Simulation summary

CsCl-type caesium auride (Pm-3m), +1% uniaxial strain parallel to [110] / DFT (PBE) / density: 6.523 g/cm³ / mean NN distance: 3.776 Å / shortest Cs nearest-neighbour distance: 3.776 Å / maximum first-shell Cs–neighbour separation r_max: 3.809 Å / strain averaged over the two transverse directions: -0.240 % [lab value: unstrained CsAu (CsCl type, Pm-3m): density = 7.065 g/cm³]
Ge2STe (Cm), -1% biaxial strain in the (001) plane / r2SCAN meta-GGA (remark: doubtful) / a-axis lattice constant: 7.627 Å
CsCl-type FeCo / LDA (VWN) / D(E) averaged from about 0.2 eV below to about 0.2 eV above E_F: 0.917 states/eV per atom / avg. Fermi velocity v_F: 3.305 10⁵ m/s / spin polarisation near the Fermi level: -64.90 % / maximum atom-resolved spin moment: 2.671 μB [lab value: ordered moment = 2.9 μB (for Fe, ordered alloy, neutron diffraction and magnetometer)]
Tl2GaIn2Sb5 (Imm2) / MACE-MPA-0 (machine-learned potential) / shear modulus (VRH average): 15.79 GPa / Hill-averaged Young's modulus: 41.95 GPa / Poisson's ratio (Voigt–Reuss–Hill average): 0.328 / longitudinal wave velocity of the polycrystalline aggregate: 3.166 km s⁻¹ / isotropic aggregate V_S: 1.601 km s⁻¹ / θ_D^el: 162.6 K
KLaZr2O6 (I-42m), -3.6% biaxial strain in the (001) plane, other dimensions held / SevenNet-l3i5 (machine-learned potential) / elastic strain energy: 39.87 meV atom⁻¹ / mean biaxial stress (tension positive): -13.11 GPa
GaAlNP (Pmc21) / PET-OMat-S (machine-learned potential) / θ_D^el: 564.2 K
BaSnZr2O6 (Pmm2), -1% biaxial strain in the (001) plane / r2SCAN meta-GGA / a-axis lattice constant: 4.130 Å / unit-cell edge length b: 8.273 Å / length of lattice vector c: 4.286 Å / density: 6.061 g/cm³ / mean NN distance: 2.142 Å / shortest O nearest-neighbour distance: 1.976 Å
Pd2LaAs2 (P4/mmm) / PET-OMat-S (machine-learned potential) / softest optical mode frequency at q = 0 (negative if unstable): 74.40 cm^-1
Ga3Al3As5Bi (P3m1) / HSE06+D3(BJ) / calculated band gap: 0.0 eV
Sn2PbCaO6 (P4/mmm) / DFT-LDA (remark: doubtful: it includes the strain energy of another functional's geometry) / enthalpy of formation: -2.0 eV atom⁻¹
W2CoB2 (Immm) / DFT (PBE) / D(E) averaged from about 0.2 eV below to about 0.2 eV above E_F: 0.476 states/eV per atom
Ti2N2O (I4/mmm) / MACE-MPA-0 (machine-learned potential) / bulk modulus B_0: 148 GPa
lonsdaleite elemental silicon, (0001) biaxial strain, ε = -0.75% / DFT (PBEsol) (remark: without LO-TO splitting) / maximum zone-center phonon frequency (no LO-TO splitting): 510 cm^-1 [lab value: unstrained Si (4-layer polytype, P63/mmc): highest zone-centre phonon = 516 cm⁻¹ (powder, Raman at room temperature)]
TaZr2TiSi8 (Amm2) / LAK / D(E) averaged from about 0.4 eV below to about 0.4 eV above E_F: 0.341 states/eV per atom
NiPd2PtGe4 (Pm), -1.5% uniaxial strain parallel to [100] / DFT (PBE) / V/N: 16 Å^3/atom
Ga2Te5 (I4/m) / RPBE / calculated band gap: 1.1 eV [lab value: Ga2Te5 (I4/m): smallest direct gap = 1.36 eV (film, optical absorption corrected for scattering)]
NiAs-type MoN (P63/mmc) / PET-OMAD-S (machine-learned potential) / V/N: 10 Å^3/atom [lab value: MoN (P63mc): volume = 10.01 Å³/atom (diffraction)]
SnC3O8 (C2) / DFT-LDA / calculated band gap: 3.1 eV
KNbO3 (P4mm), -2.25% uniaxial strain along [110] / DFT-LDA (remark: doubtful) / CBM effective mass: 0.40 m0
Al2Ti4CN (P-3m1), (0001) biaxial strain, ε = -0.5% / DFT (PBEsol) / strain along the (0001) plane normal: 0.321 %
MoV2NbSe6 (R3) / DFT (PBEsol) (remark: doubtful) / V/N: 19 Å^3/atom
VHfS4 (Cmmm) / WC (remark: doubtful: it includes the strain energy of another functional's geometry) / enthalpy of formation: -1.1 eV atom⁻¹
TaTi3Si8 (Pmm2) / DFT (PBE) (remark: doubtful: it includes the strain energy of another functional's geometry) / enthalpy of formation: -0.5 eV atom⁻¹
PbSn2Si (P-4m2) / DFT (PBEsol) / bulk modulus B_0: 45 GPa
AgLiH2 (R-3m) / DFT-LDA / bulk modulus B_0: 73 GPa
Sn2NiCu3Ag2 (Pm), (001) biaxial strain, ε = -2.4% / DFT (PBE) / D(E) averaged from about 0.2 eV below to about 0.2 eV above E_F: 0.335 states/eV per atom / elastic strain energy: 6.426 meV atom⁻¹ / mean biaxial stress (tension positive): -2.368 GPa
GeSi3O8 (C2), (100) biaxial strain, ε = -0.8% / rigid-ion Morse (force field) / V/N: 14 Å^3/atom
AlSb (F-43m), on the lattice of GaSb / r2SCAN+D4 / calculated minimum direct energy gap: 2.321 eV [lab value: unstrained AlSb (zincblende, F-43m): smallest direct gap = 2.22 eV (298 K, electroreflectance)]
Ga2TeSe, sheet, +1% biaxial strain in its plane / HSE06 hybrid DFT (remark: doubtful) / valence band maximum below the vacuum level: 6.0 eV
FeSr2As2O8 (C2/m) / PBE+U / V/N: 16 Å^3/atom
Al2AsSb (R3m) / r2SCAN meta-GGA / harmonic mean of the directional hole effective masses: 0.217 m0
LuAlZr2O7 (Imma) / DFT (PBEsol) (remark: without LO-TO splitting) / maximum zone-center phonon frequency (no LO-TO splitting): 891 cm^-1